DFT results

Ba2CuS2Cl2 [I4/mmm] was studied in linear response in PBEsol, where its electron-phonon coupling constant λ equals 0.31.

Within linear response in PBEsol, antiperovskite Ca₃GeN is found to have an electron-phonon coupling constant λ of 0.42.

NiRhH₂ [R3̄m, #166] was studied in linear response in PBEsol, where its electron-phonon coupling constant λ equals 0.34.

Within linear response in r2SCAN, TlPb₆S₇ [R3̄, #148] is found to have an electron-phonon coupling constant λ of 0.99.

KSrPd₂H₄ [P4/mmm, #123] was studied in linear response in PBEsol, where its electron-phonon coupling constant λ equals 0.30.

LaThBe₄C₄ [P4/mmm, #123] was studied in linear response in PBEsol, where its electron-phonon coupling constant λ equals 0.63.

LiN [Pmmm, #47] was studied in linear response in PBEsol, where its electron-phonon coupling constant λ equals 0.29.

La₅AcIn₂ [I4/mmm, #139] was studied in linear response in PBEsol, where its electron-phonon coupling constant λ equals 1.57.

Within linear response in PBEsol, MgHfBi [I4/mmm] is found to have an electron-phonon coupling constant λ of 0.18.

Within linear response in PBEsol, ReGa₄ [Im3̄m, #229] is found to have an electron-phonon coupling constant λ of 0.70.

LaPd₂SiP [I4mm, #107] was studied in linear response in PBEsol, where its electron-phonon coupling constant λ equals 0.36.

La₄Ac [R3̄m, #166] was studied in linear response in PBEsol, where its electron-phonon coupling constant λ equals 1.29.

Within linear response in PBEsol, Hf₂Ta₅In [P4/mmm, #123] is found to have an electron-phonon coupling constant λ of 0.90.

Within linear response in PBEsol, Sr₂PtGa [R3m, #160] is found to have an electron-phonon coupling constant λ of 0.38.

Zr₄Nb₅WAl₂ [Amm2, #38] was studied in linear response in r2SCAN, where its electron-phonon coupling constant λ equals 1.63.

In experiments on Nb (Im-3m), the electron–phonon coupling constant is 0.93 (tunnelling, proximity junction data, zero normal-layer gap approximation). Within linear response in r2SCAN, bcc Nb is found to have an electron-phonon coupling constant λ of 1.60.

Within linear response in PBEsol, CaRh₆SiP₃ [P6̄m2, #187] is found to have an electron-phonon coupling constant λ of 0.35.

LaAuCd [P-62m] was studied in linear response in r2SCAN, where its electron-phonon coupling constant λ equals 0.57.

Within linear response in PBEsol, HgCdPb₃ [I4mm, #107] is found to have an electron-phonon coupling constant λ of 1.16.

Within linear response in r2SCAN, Pd₂AgH₂ [I4/mmm, #139] is found to have an electron-phonon coupling constant λ of 1.50.

Within linear response in PBEsol, Zr4RhCu [P4/nbm] is found to have an electron-phonon coupling constant λ of 0.54.

Experimentally, LiIrGa2 (Fm-3m) has an electron–phonon coupling constant of 0.57 (polycrystal, by McMillan's formula, inverted McMillan formula from Tc and the Debye temperature). LiIrGa2 [Fm-3m] was studied in linear response in PBEsol, where its electron-phonon coupling constant λ equals 0.80.

ScGeH [Cmcm, #63] was studied in linear response in PBEsol, where its electron-phonon coupling constant λ equals 0.38.

Within linear response in PBEsol, NbW₂B₄ [Immm, #71] is found to have an electron-phonon coupling constant λ of 0.56.